First-principles data

1. Ni₅Sn (Cmmm): PBEsol (remark: without LO-TO splitting) ω_max(Γ) 271 cm⁻¹
2. Pb₂AlTaO₆ (Fm3̄m), at 6 GPa: HSE06 (remark: without LO-TO splitting) ω_max(Γ) 881 cm⁻¹
3. ordered Si₀.₁Ge₀.₉ (I4̄m2), -0.8% uniaxial strain along [110]: PET-OMAD-S (machine-learned potential) (remark: without LO-TO splitting) ω_max(Γ) 381 cm⁻¹
4. Li₂O (Fm3̄m), +3% uniaxial strain along [111]: PBEsol (remark: without LO-TO splitting) ω_max(Γ) 530 cm⁻¹ [expt.: unstrained Li2O (antifluorite, Fm-3m): highest zone-centre phonon 520 cm⁻¹ (powder, Raman spectroscopy)]